| formula | symmetry | case | method | remark | result | measured |
|---|---|---|---|---|---|---|
| MgSc$_2$Al | Fm-3m, #225 | in the MgY$_2$Al lattice | OFR2 | - | DOS near E$_F$ (about ±0.2 eV) 0.788 states/eV per atom; ⟨v$_F$⟩ 3.149 10⁵ m/s | - |
| SrAlGaGe$_2$O$_8$ | P3, #143 | - | r²SCAN | - | conduction-band effective mass 0.43 m_0 | - |
| orthorhombic BaSrZnSb2 | No. 36 | - | GGA-PBEsol | - | lowest optical phonon frequency at Γ (imaginary shown as negative) 51.38 cm-1; isotropic average of the lattice thermal conductivity tensor at 300 K 1.414 W/m·K; average κ$_L$ at 300 K (isotopically pure) 1.419 W/m·K | - |
| Cs2PdH6 | Fm-3m | - | r²SCAN+D3(BJ)-ATM | - | V/N 20 Å³ per atom | - |
| Ba$_2$AuP | Fm-3m, #225 | - | LDA | - | lowest optical phonon frequency at Γ (imaginary shown as negative) 67.94 cm-1 | - |
| Li$_2$MgI$_4$ | C2/m, #12 | - | HSE | - | formation energy from the elements -1.3 eV atom⁻¹ | - |
| SnGe$_3$Si$_6$ | I-4m2, #119 | under uniaxial strain of -3% in the [110] direction | GFN1-xTB (tight binding) | without LO-TO splitting | maximum zone-center phonon frequency (no LO-TO splitting) 468 cm-1 | - |
| Mg$_2$Cd$_5$STe$_6$ | R3m, #160 | ε$_{biax}$ = -1.2% in the (0001) plane | r²SCAN | - | ΔE vs. the undeformed cell 2.172 meV atom⁻¹; average in-plane stress (tensile positive) -0.884 GPa | - |
| NaMg$_2$Cd$_2$P$_3$ | R-3m, #166 | - | GGA-PBEsol | - | single-crystal elastic constant C13 17.55 GPa; single-crystal elastic constant C33 55.70 GPa; single-crystal elastic constant C44 20.89 GPa; polycrystalline Poisson's ratio ν (Hill average) 0.247; isotropic aggregate V$_P$ 4.665 km/s; speed of sound (shear waves, polycrystal) 2.703 km/s | - |
| AgAuS$_2$ | C2/m, #12 | under uniaxial strain of +2% in the [100] direction | LDA | without LO-TO splitting | maximum zone-center phonon frequency (no LO-TO splitting) 321 cm-1 | - |
| TaTi$_3$Ge$_2$ | I4mm, #107 | - | GGA-PBEsol | - | bulk modulus K 157 GPa | - |
| Nb$_4$SnC$_2$P | P-6m2, #187 | - | optB88-vdW | - | DOS near E$_F$ (about ±0.2 eV) 0.442 states/eV per atom | - |
| GaAlS$_2$Se | Cm, #8 | - | LDA | - | formation energy from the elements -0.9 eV atom⁻¹ | - |
| wurtzite zinc selenide | - | under uniaxial strain of +3% in the [1-100] direction | HSE | - | calculated energy gap 2.3 eV | unstrained ZnSe (wurtzite, P63mc): band gap 2.8 eV (300 K, direct) |
| LiO | P-62m | - | GGA-PBEsol | - | V/N 8 Å³ per atom | LiO (P63/mmc): volume 8.37 Å³/atom (diffraction) |
| CaAgSeCl | R-3m | - | MACE-MPA-0+D3(BJ) (machine-learned potential) | - | bulk modulus K 38 GPa | - |